Bi3AsS3Te3 in #6
functional: r2SCAN+rVV10
theoretical smallest direct gap: 0.582 eV

YGa in #63
functional: HSE12s
volume: 24.2 Å³ per atom
experiment: volume 23.79 Å³/atom (diffraction)